{"formula": "(11-20) Rb4PtPdC4 surface", "sg": "P-3m1", "case": "5.3 Å thick", "xc": "PBEsol", "surface energy [J m-2]": 0.24}
{"formula": "(001) Na2SO4-V surface", "case": "15.4 Å thick", "xc": "PBEsol", "electron affinity [eV]": 2.11}
{"formula": "TiV2MoO8", "sg": "P-1", "xc": "PBEsol", "total magnetic moment per atom [μ_B/atom]": 0.28}
{"formula": "SrCoNiAs2", "sg": "I-4m2", "xc": "SevenNet-l3i5 (machine-learned potential)", "average volume per atom [Å3/atom]": 18.2}
{"formula": "ZrSeTe", "sg": "P-6m2", "case": "Sb-on-Se substitution, 1 out of 8", "xc": "LDA", "DOS within ~0.4 eV of E_F [states/eV per atom]": 0.515}
{"formula": "Sn2GeSeTe2", "sg": "P3m1", "xc": "revPBE", "remark": "doubtful: it includes the strain energy of another functional's geometry", "formation energy from the elements [eV atom⁻¹]": -0.21}
{"formula": "(100) In5N4As surface", "sg": "Imm2", "case": "5.5 Å thick", "xc": "PBE", "calculated band gap [eV]": 0.45}
{"formula": "(110) LaPtGe surface", "sg": "I41md", "case": "7.6 Å thick", "xc": "PBE", "electron work function [eV]": 3.55}
{"formula": "(110) Ti3Mo4 surface", "sg": "C2/m", "case": "4.2 Å thick", "xc": "PBE", "DOS within ~0.2 eV of E_F [states/eV per atom]": 1.492}
{"formula": "WMoSe4", "sg": "Pmma", "case": "2D sheet, layer number N = 1", "xc": "PBE+D3(BJ)", "VBM depth below vacuum [eV]": 5.17}
{"formula": "SiO2", "sg": "I41/amd", "measured": "SiO2 (P3221): volume 12.56 Å³/atom (298 K, diffraction)", "xc": "PBEsol", "average volume per atom [Å3/atom]": 8.7}
{"formula": "Li7Mg", "sg": "P-6m2", "case": "Ag-on-Mg substitution, 1 out of 6", "xc": "PBE", "DOS within ~0.4 eV of E_F [states/eV per atom]": 0.447}
{"formula": "WMoS2Se2", "sg": "Pm", "case": "2D sheet, layer number N = 1", "xc": "rev-vdW-DF2", "VBM depth below vacuum [eV]": 5.67}
{"formula": "rhombohedral Bi2Se3", "case": "2D sheet, 3-layer", "measured": "Bi2Se3 (tetradymite-type, 6 quintuple layers, R-3m): optical gap 0.5 eV (few layers, film, 6 layers, optical absorption)", "xc": "HSE06@PBE", "calculated direct band gap [eV]": 0.870}
{"formula": "(100) anti-rutile Ti2N surface", "case": "7.4 Å thick", "xc": "WC", "electron work function [eV]": 2.49}
{"formula": "In2AlAs3", "sg": "I-4m2", "case": "Ga-on-Al substitution, 1 out of 5", "xc": "PET-MAD-S 1.6 (machine-learned potential)", "substitution energy E_sub [eV]": 0.39}
{"formula": "(001) C49-TiSi2 surface", "case": "3.5 Å thick", "xc": "LDA", "surface energy [J m-2]": 2.06}
{"formula": "HfTaB2", "sg": "P4/mmm", "case": "(110) surface, 4.7 Å film", "xc": "r²SCAN", "average nearest-neighbor distance [Å]": 2.286, "slab thickness d between the centres of the outermost atoms [Å]": 2.594, "shortest nearest-neighbor distance [Å]": 2.224}
{"formula": "RuCoSi2", "sg": "P21", "case": "(100) surface, 9.2 Å film", "xc": "PBE", "average nearest-neighbor distance [Å]": 2.316, "slab thickness d between the centres of the outermost atoms [Å]": 8.003, "shortest nearest-neighbor distance [Å]": 2.300}
{"formula": "(010) TaNbAsP surface", "sg": "Pc", "case": "14.5 Å thick", "xc": "r²SCAN", "VBM depth below vacuum [eV]": 4.03}
{"formula": "(11-20) AgCu2Sn surface", "sg": "P-6m2", "case": "8.1 Å thick", "xc": "PBEsol", "calculated band gap [eV]": 0.00}
{"formula": "(11-20) Mg4S2SeTe surface", "sg": "P3m1", "case": "10.5 Å thick", "xc": "PBEsol", "surface energy [J m-2]": 0.41}
{"formula": "GaAl", "sg": "Cmmm", "xc": "PBEsol", "DOS within ~0.2 eV of E_F [states/eV per atom]": 0.387}
{"formula": "(110) HfTiGe2Si2 surface", "sg": "F222", "case": "4.3 Å thick", "xc": "PBEsol", "DOS within ~0.2 eV of E_F [states/eV per atom]": 0.490}